Simulation summary

hexagonal Mo₃InTe₃ [P6₃/m, No. 176], uniaxial [112̄0] strain of +1%; PBE; lattice constant c 4.602 Å; density 7.006 g/cm³; mean distance to the nearest neighbour 2.868 Å; shortest distance from Mo to its first shell of neighbours 2.653 Å; longest distance from Mo to its first shell of neighbours 2.889 Å; mean transverse strain -0.229 %; vs expt.: unstrained Mo3InTe3 (Tl2Mo6Se6 type, P63/m): a = 9.326, c = 4.59 Å (powder, X-ray diffraction)
trigonal AuCu₅Sn₆ [P3̄m1, No. 164], (101̄0) biaxial strain, ε = +1.5%; PBEsol; lattice constant c 15.46 Å; density 8.820 g/cm³; mean distance to the nearest neighbour 2.620 Å; shortest distance from Cu to its first shell of neighbours 2.506 Å; longest distance from Cu to its first shell of neighbours 2.713 Å; strain normal to the (10-10) plane -1.581 %
hexagonal RuIr [P6̄m2, No. 187], (101̄0) biaxial strain, ε = +0.5%; PBEsol; lattice constant c 4.328 Å; density 17.68 g/cm³; mean distance to the nearest neighbour 2.668 Å; shortest distance from Ir to its first shell of neighbours 2.668 Å; longest distance from Ir to its first shell of neighbours 2.722 Å; strain normal to the (10-10) plane -0.309 %
tetragonal Sn₃PbSe₂Te₂ [I4/mmm, No. 139]; LDA (remark: doubtful: the k-mesh, or the interpolation on it, may be too coarse); lattice constant c 12.20 Å; mean distance to the nearest neighbour 3.035 Å; shortest distance from Se to its first shell of neighbours 3.048 Å
InGa4Al3Sb8 [R3m], +1.2% biaxial strain in the (10-10) plane; PBEsol; lattice constant c 86.67 Å; density 5.001 g/cm³; mean distance to the nearest neighbour 2.678 Å; shortest distance from Sb to its first shell of neighbours 2.663 Å; longest distance from Sb to its first shell of neighbours 2.835 Å; strain normal to the (10-10) plane -0.801 %
Ba2ZrNbO6 [P4/mmm], +2% uniaxial strain along [100]; PBE; lattice constant c 8.324 Å; density 6.260 g/cm³; mean distance to the nearest neighbour 2.243 Å; shortest distance from O to its first shell of neighbours 2.031 Å; longest distance from O to its first shell of neighbours 2.132 Å; mean transverse strain -0.449 %
Ge7Si3 [R3m], -1% uniaxial strain along [11-20]; PBEsol; lattice constant c 48.47 Å; density 4.528 g/cm³; mean distance to the nearest neighbour 2.405 Å; shortest distance from Ge to its first shell of neighbours 2.394 Å; longest distance from Ge to its first shell of neighbours 2.456 Å; mean transverse strain 0.193 %
tetragonal TiIn [P4/mmm, No. 123], uniaxial [100] strain of +1.5%; PBEsol; lattice constant c 4.159 Å; density 7.325 g/cm³; mean distance to the nearest neighbour 2.954 Å; shortest distance from In to its first shell of neighbours 2.954 Å; longest distance from In to its first shell of neighbours 3.002 Å; mean transverse strain -0.403 %
tetragonal Zn₄SSe₂Te [I4̄, No. 82], uniaxial [100] strain of +2.25%; PBE; lattice constant c 11.44 Å; density 4.961 g/cm³; mean distance to the nearest neighbour 2.454 Å; shortest distance from Te to its first shell of neighbours 2.631 Å; longest distance from Te to its first shell of neighbours 2.632 Å; mean transverse strain -0.788 %
AgCuS [P4/nmm], +1.2% biaxial strain in the (100) plane; PBEsol; lattice constant c 6.077 Å; density 7.313 g/cm³; mean distance to the nearest neighbour 2.461 Å; shortest distance from Ag to its first shell of neighbours 2.576 Å; longest distance from Ag to its first shell of neighbours 2.852 Å; strain normal to the (100) plane -1.586 %; vs expt.: unstrained AgCuS (stromeyerite, Cmcm): density = 6.26 g/cm³ (from X-ray cell)
monoclinic AlInGa₂Sb₄ [Pm, No. 6]; PBE (remark: doubtful: the k-mesh, or the interpolation on it, may be too coarse); lattice constant c 8.966 Å; density 5.042 g/cm³; mean distance to the nearest neighbour 2.714 Å; shortest distance from In to its first shell of neighbours 2.834 Å; longest distance from In to its first shell of neighbours 2.853 Å
tetragonal FeIr₂Ni₄Ge [P4/mmm, No. 123], (100) biaxial strain, ε = -1%; PBE; lattice constant c 3.724 Å; density 12.66 g/cm³; mean distance to the nearest neighbour 2.516 Å; shortest distance from Fe to its first shell of neighbours 2.543 Å; longest distance from Fe to its first shell of neighbours 2.589 Å; strain normal to the (100) plane 0.786 %
tetragonal V₂RuFe [P4/mmm, No. 123], (100) biaxial strain, ε = -0.8%; PBEsol; lattice constant c 5.729 Å; density 8.769 g/cm³; mean distance to the nearest neighbour 2.493 Å; shortest distance from Fe to its first shell of neighbours 2.469 Å; longest distance from Fe to its first shell of neighbours 2.469 Å; strain normal to the (100) plane 0.912 %
rhombohedral LaYScAlO₆ [R3, No. 146], (101̄0) biaxial strain, ε = +0.8%; r2SCAN; lattice constant c 13.45 Å; density 5.521 g/cm³; mean distance to the nearest neighbour 2.014 Å; shortest distance from O to its first shell of neighbours 1.906 Å; longest distance from O to its first shell of neighbours 2.284 Å; strain normal to the (10-10) plane -0.518 %
tetragonal Ga₂Al₂B₃As₇ [I4̄m2, No. 119], uniaxial [100] strain of -2.4%; PBEsol; lattice constant c 38.35 Å; density 4.860 g/cm³; mean distance to the nearest neighbour 2.233 Å; shortest distance from Ga to its first shell of neighbours 2.381 Å; longest distance from Ga to its first shell of neighbours 2.394 Å; mean transverse strain 0.457 %
monoclinic Ge₄SSeTe₂ [Pm, No. 6], pressurized to 4.5 GPa; rev-vdW-DF2; lattice constant c 10.80 Å; density 6.083 g/cm³; mean distance to the nearest neighbour 2.603 Å; shortest distance from Te to its first shell of neighbours 2.733 Å; change in volume -12.01 %
rhombohedral PtCoO₂ [R3̄m, No. 166], (112̄0) biaxial strain, ε = +1.5%; PBEsol; lattice constant c 17.97 Å; density 11.58 g/cm³; mean distance to the nearest neighbour 1.923 Å; shortest distance from Pt to its first shell of neighbours 2.012 Å; longest distance from Pt to its first shell of neighbours 2.012 Å; strain normal to the (11-20) plane -1.221 %; vs expt.: unstrained PtCoO2 (delafossite 3R, R-3m): c = 17.808 Å (300 K, hexagonal setting, x-ray diffraction)
tetragonal LaNi₂P₂ [I4/mmm, No. 139], uniaxial [110] strain of -2%; PBE (remark: doubtful); lattice constant c 9.745 Å; vs expt.: unstrained LaNi2P2 (I4/mmm): a = 4.014, c = 9.647 Å (room-temperature powder XRD)
rhombohedral NaLiTaVO₆ [R3, No. 146], (112̄0) biaxial strain, ε = +1.2%; LDA; lattice constant c 13.52 Å; density 5.716 g/cm³; mean distance to the nearest neighbour 1.877 Å; shortest distance from V to its first shell of neighbours 1.730 Å; longest distance from V to its first shell of neighbours 1.751 Å; strain normal to the (11-20) plane -0.864 %
hexagonal B₂NAs [P6̄m2, No. 187]; rev-vdW-DF2 (remark: doubtful); lattice constant c 6.650 Å
trigonal SnSi₅C₆ [P3m1, No. 156], (101̄0) biaxial strain, ε = -3.6%; PBEsol; lattice constant c 15.05 Å; density 4.311 g/cm³; mean distance to the nearest neighbour 1.855 Å; shortest distance from Sn to its first shell of neighbours 2.012 Å; longest distance from Sn to its first shell of neighbours 2.117 Å; strain normal to the (10-10) plane 1.586 %
PbO [Pmn21]; rev-vdW-DF2 (remark: doubtful); lattice constant c 3.570 Å
tetragonal LaMnZn₂ [P4/mmm, No. 123], uniaxial [100] strain of -3%; PBEsol; lattice constant c 7.173 Å; density 7.388 g/cm³; mean distance to the nearest neighbour 2.735 Å; shortest distance from La to its first shell of neighbours 3.101 Å; longest distance from La to its first shell of neighbours 3.586 Å; mean transverse strain 1.332 %
tetragonal Ba₂ZrSnO₆ [P4/mmm, No. 123], uniaxial [100] strain of -0.5%; r2SCAN; lattice constant c 8.310 Å; density 6.658 g/cm³; mean distance to the nearest neighbour 2.242 Å; shortest distance from Ba to its first shell of neighbours 2.919 Å; longest distance from Ba to its first shell of neighbours 2.971 Å; mean transverse strain 0.112 %